Formula  Symmetry  System  Theory  Result  lab value
gold antimonide Au<sub>5</sub>Sb  R32  -  DFT (PBEsol)  cell parameter a 5.183 Å; cell parameter along the c axis 14.02 Å  -
zinc-blende GaN  F-43m  P substituting for N, 1 in 27  DFT (r2SCAN)  cell parameter a 4.534 Å; average distance from the dopant site to its 4 nearest neighbors 2.188 Å; ΔV/V (per-atom volumes) 2.451 %  -
MnZnF4  Cmmm  -  DFT (PBE)  cell parameter a 6.872 Å; lattice parameter b 6.919 Å; cell parameter along the c axis 3.256 Å  -
ordered SrZr<sub>0.5</sub>Ti<sub>0.5</sub>O<sub>3</sub>  I4/m  -  DFT (PBEsol)  cell parameter a 5.611 Å; cell parameter along the c axis 8.079 Å; mass per unit volume 5.357 g/cm3; mean NN distance 2.097 Å; minimum interatomic distance 1.959 Å  -
ZnCd3O4  P-43m  Cu substituting for Zn, 1 in 4  DFT (PBE)  cell parameter a 4.997 Å; average distance from the dopant site to its 4 nearest neighbors 1.993 Å; ΔV/V (per-atom volumes) -0.129 %  -
titanium molybdenum carbide Ti<sub>4</sub>Mo<sub>4</sub>C<sub>5</sub>  Cm  Mg incorporated on the Ti sublattice (Mg<sub>Ti</sub>) (site 2 of 3), substituted fraction x = 1/8  DFT (PBE)  cell parameter a 10.39 Å; lattice parameter b 6.127 Å; cell parameter along the c axis 6.041 Å; average distance from the dopant site to its 3 nearest neighbors 2.286 Å; ΔV/V (per-atom volumes) 0.835 %  -
orthorhombic tungsten diphosphide  -  -  DFT (PBEsol)  cell parameter a 3.151 Å; lattice parameter b 11.14 Å; cell parameter along the c axis 4.960 Å; mass per unit volume 9.372 g/cm3; mean NN distance 2.268 Å; minimum interatomic distance 2.164 Å  a = 3.165, c = 4.973 Å (beta, orthorhombic, Cmc21 setting, on the paper's own axes), density 9.17 g/cm³ (MoP2 type)
CsMgCl3  P63/mmc  S substituting for Cl, 1 in 18  DFT (r2SCAN)  cell parameter a 7.307 Å; cell parameter along the c axis 6.170 Å; average distance from the dopant site to its 2 nearest neighbors 2.531 Å; ΔV/V (per-atom volumes) 0.486 %  -
LaTaO4  Cmc21  -  DFT-LDA  cell parameter a 3.925 Å; lattice parameter b 14.49 Å; cell parameter along the c axis 5.561 Å  a = 3.946, b = 14.706, c = 5.664 Å (diffraction, on the paper's own axes)
ordered BiSbSe<sub>1.5</sub>Te<sub>1.5</sub>  P-1  I incorporated on the Se sublattice (I<sub>Se</sub>) (3-fold site), substituted fraction x = 1/9  DFT (PBEsol)  cell parameter a 4.234 Å; lattice parameter b 7.331 Å; cell parameter along the c axis 10.26 Å; average distance from the dopant site to its 3 nearest neighbors 3.185 Å; ΔV/V (per-atom volumes) 2.529 %  -
Bi<sub>3</sub>SbSe<sub>3</sub>Te<sub>3</sub>  -  two-dimensional crystal  DFT (r2SCAN)  cell parameter a 4.256 Å; lattice parameter b 7.379 Å; thickness t measured between outermost atomic centres 7.364 Å  -
C40 chromium disilicide  -  -  DFT (r2SCAN)  cell parameter a 4.366 Å; cell parameter along the c axis 6.316 Å; mass per unit volume 5.167 g/cm3; mean NN distance 2.453 Å; minimum interatomic distance 2.452 Å  a = 4.431, c = 6.371 Å (hexagonal), density 4910 kg/m³ (C40)
ordered Cd<sub>0.5</sub>Zn<sub>0.5</sub>S<sub>0.5</sub>Se<sub>0.5</sub>  R3m  -  DFT (PBEsol)  cell parameter a 4.051 Å; cell parameter along the c axis 19.89 Å; mass per unit volume 5.088 g/cm3; mean NN distance 2.400 Å; minimum interatomic distance 2.311 Å  -
MoOSe  P213  In substituting for Mo, 25% In  DFT (PBEsol)  cell parameter a 5.703 Å; average distance from the dopant site to its 3 nearest neighbors 2.429 Å; ΔV/V (per-atom volumes) 7.691 %  -
indium gallium arsenide In<sub>2</sub>GaAs<sub>3</sub>  P3m1  Ge incorporated on the Ga sublattice (Ge<sub>Ga</sub>) (site 1 of 2), substituted fraction x = 1/6  DFT (PBE)  cell parameter a 4.278 Å; cell parameter along the c axis 21.02 Å; average distance from the dopant site to its 4 nearest neighbors 2.594 Å; ΔV/V (per-atom volumes) 0.508 %  -
ordered MgS<sub>0.5</sub>Se<sub>0.5</sub>  C2/m  (11-20) biaxial strain ε = -2.4% (a {110} plane of the underlying cubic structure)  DFT (PBEsol)  cell parameter a 6.354 Å; lattice parameter b 3.812 Å; cell parameter along the c axis 6.357 Å  -
Li2CaSiO4  I-42m  -  DFT (r2SCAN)  cell parameter a 5.032 Å; cell parameter along the c axis 6.454 Å  a = 5.047, c = 6.486 Å (diffraction)
Sn5Ge3Si2  Cm  Sb substituting for Sn (next to 4 Sn), 1 in 15  DFT (r2SCAN)  cell parameter a 7.465 Å; lattice parameter b 4.306 Å; cell parameter along the c axis 17.82 Å; average distance from the dopant site to its 4 nearest neighbors 2.819 Å; ΔV/V (per-atom volumes) 0.594 %  -
InAl2N3  P3m1  Cd substituting for In (site 1 of 2), 1 in 8  DFT (r2SCAN)  cell parameter a 3.227 Å; cell parameter along the c axis 16.02 Å; average distance from the dopant site to its 4 nearest neighbors 2.175 Å; ΔV/V (per-atom volumes) -0.082 %  -
alpha-zirconium monosilicide  -  -  DFT (PBEsol)  cell parameter a 6.948 Å; lattice parameter b 3.775 Å; cell parameter along the c axis 5.280 Å; mass per unit volume 5.723 g/cm3; mean NN distance 2.589 Å; minimum interatomic distance 2.458 Å  a = 6.993, b = 3.784, c = 5.3 Å (powder, Debye-Scherrer XRD, on the paper's own axes), density 5.56 g/cm³ (B27 orthorhombic)
Zn5S3Se2  I-4m2  Al substituting for Zn (next to 4 S), 1 in 25  DFT (r2SCAN)  cell parameter a 3.904 Å; cell parameter along the c axis 27.56 Å; average distance from the dopant site to its 4 nearest neighbors 2.292 Å; ΔV/V (per-atom volumes) 1.022 %  -
ordered Sn<sub>0.125</sub>Si<sub>0.375</sub>Ge<sub>0.5</sub>  P-43m  Ga incorporated on the Si sublattice (Ga<sub>Si</sub>), substituted fraction x = 1/12  DFT (PBEsol)  cell parameter a 5.697 Å; average distance from the dopant site to its 4 nearest neighbors 2.461 Å; ΔV/V (per-atom volumes) 0.459 %  -
SiS<sub>2</sub> (silicon(IV) sulfide)  -  Ga incorporated on the Si sublattice (Ga<sub>Si</sub>) in a sheet, substituted fraction x = 1/8  DFT (PBE)  cell parameter a 5.995 Å; lattice parameter b 7.935 Å; thickness t measured between outermost atomic centres 3.437 Å; average distance from the dopant site to its 4 nearest neighbors 2.308 Å; relative change in area per atom -1.214 %  -
Nb-W-Al compound NbWAl<sub>6</sub>  P4/mmm  -  DFT (r2SCAN)  cell parameter a 3.820 Å; cell parameter along the c axis 8.395 Å  -
willemite-II trisilicon tetranitride  I-43d  Al incorporated on the Si sublattice (Al<sub>Si</sub>), with 16.7% aluminum  DFT (PBEsol)  cell parameter a 6.521 Å; average distance from the dopant site to its 4 nearest neighbors 1.838 Å; ΔV/V (per-atom volumes) 3.099 %  -
ordered Hf<sub>0.5</sub>Zr<sub>0.5</sub>S<sub>1.5</sub>Se<sub>0.5</sub>  P3m1  -  PBE+D3(BJ)  cell parameter a 3.645 Å; cell parameter along the c axis 11.64 Å  -
ordered Ge<sub>0.5</sub>Si<sub>2.5</sub>N<sub>4</sub>  I-4  -  DFT-LDA  cell parameter a 6.468 Å; cell parameter along the c axis 6.514 Å  -
GeBiSbS<sub>4</sub>  R3m  Pb incorporated on the Sb sublattice (Pb<sub>Sb</sub>), substituted fraction x = 1/4  rev-vdW-DF2  cell parameter a 3.907 Å; cell parameter along the c axis 37.98 Å; average distance from the dopant site to its 6 nearest neighbors 2.917 Å; ΔV/V (per-atom volumes) 0.445 %  -
BaZnAsF  P4/nmm  Al substituting for Zn, 12.5% Al  DFT (PBEsol)  cell parameter a 4.250 Å; cell parameter along the c axis 9.295 Å; average distance from the dopant site to its 4 nearest neighbors 2.535 Å; ΔV/V (per-atom volumes) 0.586 %  -
wurtzite boron nitride  -  Zn substitutional on B, 1 in 24  DFT (PBEsol)  cell parameter a 2.571 Å; cell parameter along the c axis 4.250 Å; average distance from the dopant site to its 4 nearest neighbors 1.833 Å; ΔV/V (per-atom volumes) 3.327 %  -
HfWCo2Si2  Pmc21  -  DFT (PBE)  cell parameter a 3.685 Å; lattice parameter b 7.048 Å; cell parameter along the c axis 6.204 Å; mass per unit volume 11.06 g/cm3; mean NN distance 2.394 Å; minimum interatomic distance 2.259 Å  -
Ge2PBr  -  C substituting for P in a sheet, under +2% of biaxial strain in its plane, 1 in 8  DFT (PBEsol)  cell parameter a 3.805 Å; lattice parameter b 4.505 Å; thickness t measured between outermost atomic centres 8.343 Å; average distance from the dopant site to its 4 nearest neighbors 2.049 Å; relative change in area per atom 0.000 %  -